## Bi15Sc16MoS48 (R3), (0001) surface
r2SCAN meta-GGA results
E$_{surf}$: 0.49 J m-2

## Co$_{2}$Ge (dicobalt germanide) (Pnma), (001) surface plane
r2SCAN meta-GGA results
work function: 4.64 eV

## Ti$_{3}$InN$_{2}$ (P6$_{3}$/mmc), neutral In vacancy defect (Vac$_{\mathrm{In}}$)
r2SCAN meta-GGA results
change in net magnetic moment per vacancy: 0.00 μ_B

## ordered CdTe$_{0.5}$Se$_{0.5}$ (P-4m2)
r2SCAN+rVV10 results
elongation of the Wulff polyhedron: 1
flatness of the crystal's equilibrium form: 1.01
surface area fraction of the dominant form on the equilibrium crystal shape: 64 %
average surface energy of the equilibrium crystal shape: 0.407 J m-2
energy of formation for a particle 5 nanometres in size: -0.503 eV per atom
Wulff shape sphericity Ψ: 0.92

## Föppl-structure lithium peroxide
r2SCAN+rVV10 results
K$_{0}$: 84 GPa
measured: bulk modulus = 94.77 GPa (powder, synchrotron XRD in a diamond anvil cell to 57 GPa)

## VCuRb$_{2}$S$_{4}$ (Fddd), anion: S
r2SCAN meta-GGA results
hydrolysis energy (forming H$_{2}$S): 0.23 eV per H₂O

## Zr2TlC (P63/mmc)
r2SCAN meta-GGA results
volume: 18.6 Å³ per atom

## (21-34)-oriented AlSc$_{3}$O$_{6}$ surface (R-3)
r2SCAN meta-GGA results
depth of the conduction band minimum below the vacuum level in semilocal DFT: 1.31 eV

## CsCl-type RhY
DFT-LDA results
K$_{0}$: 133 GPa

## AuCs$_{4}$Cl (P2/m)
r2SCAN+rVV10 results
net spin moment: 0.00 μB/atom

## normal spinel magnesium aluminum oxide, atoms: as cut
G0W0@r2SCAN results
calculated electronic energy gap E$_{g}$ in the G0W0 approximation: 8.83 eV

## W$_{2}$B (ditungsten boride) (I4/mcm), (211) surface plane
r2SCAN meta-GGA results
E$_{surf}$: 3.29 J m-2